- trigonal In7GaSe5S3 (space group P3m1): optB86b-vdW calculated smallest direct gap 0.406 eV
- tetragonal Ga3B2Sb5 (space group I-4m2): DFT-HSE06 calculated smallest direct gap 0.531 eV
- wurtzite aluminum phosphide (space group P63mc), -2.25% (0001) biaxial strain, out-of-plane dimension fixed: GW (G₀W₀@PBEsol) calculated smallest direct gap 3.634 eV; vs measured: unstrained AlP (zincblende, F-43m): smallest direct gap 3.62 eV (300 K, excitonic gap, photoluminescence)
- BiSb3S3Te3 (space group Pm): optB88-vdW calculated smallest direct gap 0.360 eV
- In4Ga3P3As4 (space group R3m): DFT-r2SCAN calculated smallest direct gap 0.318 eV
- rhombohedral nitrogen (space group R-3c), at 2 GPa: RS-DDH calculated smallest direct gap 12.58 eV; vs measured: N2 (Pa-3): optical gap 8.5 eV (film, 6 K, VUV absorption)
- hexagonal strontium nickelate (space group P63/mmc), at 3 GPa: DFT-PBEsol calculated smallest direct gap 1.196 eV
- monoclinic C2H6Mg (space group P21/c): HSE06+D3(BJ) calculated smallest direct gap 3.594 eV, hole mass (harmonic mean over directions) 3.079 m_e
- orthorhombic carbon disulfide (space group Pna21), at 1.5 GPa: HSE06+D3(BJ) calculated smallest direct gap 3.786 eV, enthalpy relative to the Pnma structure 5.50 meV/atom
- monoclinic Sc5In2N7 (space group C2/m), 33% unlike-species pairs, C2/m ordering: HSEsol calculated smallest direct gap 1.905 eV
- orthorhombic PtGeS (space group Pca21): DFT-HSE06 calculated smallest direct gap 1.973 eV, hole mass (harmonic mean over directions) 0.355 m_e
- trigonal antimony selenobromide (space group P3m1): rev-vdW-DF2 calculated smallest direct gap 0.852 eV
- beta-gallium(III) selenide (space group Cc), under +5.4% shear between [100] and [010]: GLLB-SC calculated smallest direct gap 2.173 eV; vs measured: unstrained Ga2Se3 (Cc): band gap 2.28 eV (optical absorption edge)
- monoclinic Ca5S4Se (space group C2/m): r2SCAN+rVV10 calculated smallest direct gap 3.095 eV
- trigonal yttrium(III) selenide (space group P-3m1), under +1.5% shear between [1-100] and [0001]: GW (G₀W₀@PBEsol) calculated smallest direct gap 2.442 eV, median energy of the optical transitions 5.391 eV
- AlSeCl (space group Pmmn): HSE06+D3 calculated smallest direct gap 2.333 eV, median energy of the optical transitions 8.052 eV
- C2HgN2 (space group I-42d): r2SCAN+D3(BJ) calculated smallest direct gap 5.184 eV
- tetragonal Ti2SiGeO8 (space group I-4m2), with the lattice vectors of Hf2SiGeO8: EV93 calculated smallest direct gap 2.370 eV
- CaTiF6 (space group R-3m): DFT-PBEsol calculated smallest direct gap 4.383 eV
- Ca2ScSbO6 (space group Fm-3m): GW (G₀W₀@r2SCAN) calculated smallest direct gap 5.981 eV
- alpha-SnS (space group Pnma), -1.6% biaxial strain in the (001) plane: DFT-PBEsol (remark: doubtful: it relaxed to a cell whose proportions differ from the given one's by over 8%) calculated smallest direct gap 0.628 eV; vs measured: unstrained SnS (orthorhombic layered, Pnma): smallest direct gap 1.33 eV (single crystal, 300 K, spectroscopic ellipsometry)
- trigonal Cd5ZnSSe5 (space group P3m1), ε_biax = -3% in the (0001) plane: GW (G₀W₀@r2SCAN) calculated smallest direct gap 1.459 eV
- hexagonal PbGeTeO6 (space group P-6c2): DFT-HSE06 calculated smallest direct gap 3.931 eV
- Sc2Si4O11 (space group P-1): DD-RSH-CAM calculated smallest direct gap 8.606 eV
- cubic CsNa2Sb (space group Fm-3m): HSEsol calculated smallest direct gap 1.420 eV, hole mass (harmonic mean over directions) 0.249 m_e
- tetragonal Ca2ZnWO6 (space group I4/m), with the lattice vectors of Sr2ZnWO6: DFT-PBEsol calculated smallest direct gap 2.962 eV
- triclinic C9H8ClNO3 (space group P-1), at 1.5 GPa: evGW0@r2SCAN calculated smallest direct gap 5.838 eV
- Nb2Rh2TlSb (space group I-42d): rev-vdW-DF2 calculated smallest direct gap 0.322 eV
- Hf3ZrO8 (space group I-42m), +2% biaxial strain in the (001) plane: HSE06@PBE calculated smallest direct gap 6.132 eV
- monoclinic H2CdF4 (space group C2/m), at 2.5 GPa: DFT-r2SCAN calculated smallest direct gap 5.450 eV
- rhombohedral Au3VSSe3 (space group R3m): DFT-PBEsol calculated smallest direct gap 0.789 eV
- Ga2Al4P5As (space group P3m1), -3% biaxial strain in the (0001) plane: PBEsol+SOC calculated smallest direct gap 1.793 eV